DFT results

ordered Ga₀.₇₅Al₀.₂₅N in #156, (112̄0) surface plane, 8.0 Å thin film by PBE -> electron affinity 4.0 eV
BiVN₂F₂ in #65 by LDA -> density of states within about 0.2 eV of the Fermi level 0.578 states/eV per atom, spin polarisation near the Fermi level 43.89 %, largest spin moment on one atom 0.979 μB
LuGa₃, (111) slab, thickness ~10 Å, Al replacing the outermost Ga atoms by LDA (VWN) (remark: doubtful) -> density of states within about 0.2 eV of the Fermi level 0.436 states/eV per atom
Ge2SiC in P-4m2, Al substituting for Si, 1 in 8 by PBEsol -> density of states within about 0.4 eV of the Fermi level 0.174 states/eV per atom
Sc₂O₃ in #167, (0001) surface plane, 9.6 Å thin film by WC -> calculated band gap 4.1 eV [experiment: bulk Sc2O3 (Ia-3): band gap 6.0 eV (approximate)]
Ag₂In₃ in #164, (101̄0) surface plane, 8.3 Å thin film by PW91 -> density of states within about 0.2 eV of the Fermi level 0.387 states/eV per atom
skutterudite LaRu₄P₁₂ by PBEsol -> density of states within about 0.4 eV of the Fermi level 0.216 states/eV per atom
TiMo in #65 by PET-MAD-S 1.6 (machine-learned potential) -> volume 16 Å³ per atom
ScInAlN₃ in #156, (112̄0) surface plane, 7.8 Å thin film by PBEsol -> calculated smallest direct gap 0.304 eV
PdNiGe₂ in #31, (100) surface plane, 3.6 Å thin film by RPBE -> density of states within about 0.4 eV of the Fermi level 0.590 states/eV per atom
2H-WS2 in P63/mmc by r2SCAN+D3(BJ) -> calculated widest gap near the Fermi level 1.124 eV, calculated gap between filled and empty levels 1.124 eV [experiment: band gap 1.35 eV (2H)]
3C-SiC in #216, (110) surface plane, H-passivated thin film, t = 6.2 Å by HSE06@PBE -> calculated band gap 3.4 eV [experiment: bulk SiC (3C, F-43m): band gap 2.39 eV]
TiIrSi₂ in #26, (010) surface plane, 13.9 Å thin film by r2SCAN -> work function 4.7 eV
Ga₃PAsSb in #156, Bi_Sb defect, site fraction 1/4 by PBE+D3(BJ) -> density of states within about 0.4 eV of the Fermi level 0.061 states/eV per atom
Ti₂Ta₂NbVSi₁₂ in #5 by rSCAN -> density of states within about 0.4 eV of the Fermi level 0.276 states/eV per atom
TiTaC₂ in #166, (112̄0) surface plane, 6.2 Å thin film by PBEsol -> work function 4.1 eV
InAlAsSb in P2221 by PET-OMat-S (machine-learned potential) -> volume 30 Å³ per atom
fluorite CaF₂, Cl_F defect, site fraction 1/16 by PBEsol (remark: doubtful: it includes the strain energy of another functional's geometry) -> substitution energy 3.5 eV
monoclinic Ga₂O₃ by MACE-MPA-0+D3(BJ) (machine-learned potential) -> volume 11 Å³ per atom [experiment: volume 10.44 Å³/atom (273 K, diffraction)]
ordered BaGe₀.₅Si₀.₅ in #38, neutral v_Ba defect (next to 8 Ba, 4 Ge and 3 Si), 28 atoms/cell by PBEsol -> density of states within about 0.4 eV of the Fermi level 0.439 states/eV per atom
CdI2-type MgBr₂, S_Br defect, -0.5% biaxial strain in the (0001) plane, 1/18 doping by PBE+D3(BJ) -> lattice constant a 3.795 Å, lattice constant c 6.233 Å, mean distance from the doped site to its 3 nearest neighbours 2.489 Å, change in volume per atom -0.783 %
YLuN₂ in #123 by PBEsol (remark: doubtful: it includes the strain energy of another functional's geometry) -> energy of mixing from YN and LuN in the Fm-3m structure 15.73 meV/atom
Mg₃ZnSi₄N₈ in #1, neutral Nᵢ defect, 32 atoms/cell by PBEsol -> largest shift of a host atom 0.730 Å
Ru in #225, (110) surface plane, 6.7 Å thin film by PBE -> calculated band gap 0.0 eV [experiment: bulk Ru (hexagonal, P63/mmc): band gap 0 eV (a metal, no gap)]